DFT (r2SCAN) gives the Pt-Zn-Al compound Pt₃Zn₂Al (space group Cmmm) a calculated energy band gap of 0.00 eV.
DFT-PBEsol gives Sc3AlN (space group Cmmm) a B0 of 106 GPa.
MS-PBEl gives Nb₆C₂ON₃ (space group Cm) a calculated energy band gap of 0.00 eV.
SevenNet-l3i5 (machine-learned potential) gives Sc₄Sb₃Se (space group Pmm2) a lowest zone-center optical phonon frequency (negative if imaginary) of 59.35 1/cm.
PET-OMat-S (machine-learned potential) gives ordered CdS₀.₂₅Se₀.₅Te₀.₂₅ (space group R3m) a V/N of 30.5 Å^3/atom.
GW (G0W0 from r2SCAN) predicts that Cd₃Mg₃Se₂Te₄ (space group P3m1) ((0001) biaxial strain, ε = -0.5%) has a calculated smallest valence-to-conduction band gap at the same k-point of 2.027 eV.
DFT-PBEsol gives lithium magnesium thorium telluride (Li₂MgThTe₄) (space group P2/m) a B0 of 35 GPa.
DFT-PBEsol gives L12 Pt₃Cr (space group Pm-3m) a net spin moment of 0.66 μB/atom. As measured, Pt3Cr (Pm-3m) has a saturation moment per atom of 0.63 μB (spontaneous magnetization).